{"formula": "Pd2Te3", "sg": "R-3m", "xc": "LAK", "density of states within about 0.2 eV of the Fermi energy [states/eV per atom]": 0.485}
{"formula": "KMgBiI6", "sg": "P312", "case": "(0001) plane strained biaxially by +1.5%", "xc": "DFT-HSE06", "computed minimum direct band gap [eV]": 3.614, "hole effective mass (harmonic mean over directions) [m₀]": 2.897, "strain energy Es [meV atom⁻¹]": 1.583, "⟨σ∥⟩ (tension positive) [GPa]": 0.385}
{"formula": "TiPdGe", "sg": "P-62m", "case": "uniaxial strain ∥ [0001]: +0.8%", "xc": "optB88-vdW", "density of states within about 0.2 eV of the Fermi energy [states/eV per atom]": 0.568}
{"formula": "Sr2MgAl3", "sg": "Cm", "xc": "DFT-PBEsol", "density of states within about 0.2 eV of the Fermi energy [states/eV per atom]": 0.489}
{"formula": "Mo3PtB4", "sg": "Pmmm", "case": "uniaxial strain ∥ [100]: +0.5%", "xc": "WC", "density of states within about 0.2 eV of the Fermi energy [states/eV per atom]": 0.490}
{"formula": "FeTi2Si2", "sg": "P4/mbm", "case": "(100) plane strained biaxially by +1.5%", "xc": "DFT-PBEsol", "volume [Å^3/atom]": 13.8}
{"formula": "rhombohedral boron nitride", "xc": "HSE06+BSE", "binding energy E_bind of the lowest momentum-direct exciton [eV]": 0.858, "EX (lowest bright state) [eV]": 5.174, "refractive index at 589 nm including excitonic effects": 2.200, "experiment": "BN (cubic, F-43m): refractive index 2.097 (at 712.5 nm, 300 K); BN (hexagonal, P63/mmc): exciton binding energy 130 meV, or 0.13 eV"}
{"formula": "C12H12O4", "sg": "C2/m", "case": "P = 4.5 GPa", "xc": "rVV10", "remark": "without LO-TO splitting", "maximum zone-center phonon frequency (no LO-TO splitting) [cm-1]": 3180}
{"formula": "ordered CdSi0.5Ge0.5P1.5Sb0.5", "sg": "P1", "xc": "DFT-HSE06", "theoretical density [g/cm^3]": 4.702, "mean nearest-neighbour distance [Å]": 2.382, "a-axis lattice constant [Å]": 5.842, "cell length b [Å]": 5.948, "c-axis lattice parameter [Å]": 6.825, "mean Sb-site bond distance (CN = 4) [Å]": 2.670}
{"formula": "cupric oxide", "sg": "C2/m", "xc": "MACE-MPA-0 (machine-learned potential)", "volume [Å^3/atom]": 10.9, "experiment": "CuO (C2/c): volume 9.85 Å³/atom (diffraction)"}
{"formula": "ordered Fe3Ga0.5In0.5", "sg": "P4/mmm", "xc": "PET-OMat-S (machine-learned potential)", "GH [GPa]": 54.72, "aggregate Young's modulus Y (VRH) [GPa]": 143.5, "single-crystal elastic constant C11 [GPa]": 156.4, "single-crystal elastic constant C12 [GPa]": 109.9, "single-crystal elastic constant C13 [GPa]": 112.9, "single-crystal elastic constant C33 [GPa]": 155.0}
{"formula": "Fe5Te4", "sg": "I4/m", "xc": "PBEsol+DMFT", "highest long-lived on-site d-electron moment in the paramagnetic (PM) phase [μB]": 1.638, "maximum equal-time d-shell moment [μB]": 2.273, "quasiparticle mass enhancement factor m*/mb": 3.694}
{"formula": "Sr2CuPBi", "sg": "P21/m", "xc": "DFT-PBEsol", "computed band gap [eV]": 0.00}
{"formula": "MoCo4Al5", "sg": "P4/mmm", "case": "(100) plane strained biaxially by -3%", "xc": "MS-PBEl", "remark": "doubtful: the average over energy may be far from the value at the Fermi level itself, and can even change the other way", "density of states within about 0.2 eV of the Fermi energy [states/eV per atom]": 0.553}
{"formula": "KMnOSe", "sg": "P4/nmm", "xc": "BEEF-vdW", "remark": "not the ground state", "E_f [eV/atom]": -0.77}
{"formula": "PtAg3", "sg": "P63/mmc", "case": "unrelaxed symmetry: Cmcm", "xc": "DFT-PBEsol", "remark": "without LO-TO splitting", "maximum zone-center phonon frequency (no LO-TO splitting) [cm-1]": 206}
{"formula": "Na2UO4", "sg": "Pbam", "case": "+3% shear strain between [010] and [100]", "xc": "DFT-PBEsol", "εs": 10.8}
{"formula": "ScSi", "sg": "Pnma", "xc": "r2SCAN-L", "E_f [eV/atom]": -0.80}
{"formula": "CaSeO3", "sg": "P21/c", "xc": "DFT-PBEsol", "E_f [eV/atom]": -1.98}
{"formula": "PuGaSn", "sg": "P6/mmm", "xc": "DFT-PBEsol", "a-axis lattice constant [Å]": 4.878, "c-axis lattice parameter [Å]": 6.427, "theoretical density [g/cm^3]": 10.85, "mean nearest-neighbour distance [Å]": 2.901}
{"formula": "ordered MgGe0.5Si0.5P2", "sg": "I-4", "xc": "PET-OMat-S (machine-learned potential)", "bulk modulus K [GPa]": 67}
{"formula": "Rh2O3(II)-type ferric oxide", "sg": "Pbcn", "case": "(100) in-plane biaxial strain of -2.25%, no out-of-plane cell relaxation", "xc": "DFT-r2SCAN", "remark": "doubtful: the gap is so narrow that the bands may be crossed or inverted", "computed band gap [eV]": 0.08, "experiment": "Fe2O3 (hematite, R-3c): band gap 2.3 eV (298 K, n-type)"}
{"formula": "LaInS2", "sg": "R-3m", "xc": "DFT-r2SCAN", "bulk modulus K [GPa]": 42}
{"formula": "Rb2CaCl2I2", "sg": "I4/mmm", "xc": "DFT-r2SCAN", "effective mass of electrons [m₀]": 0.35}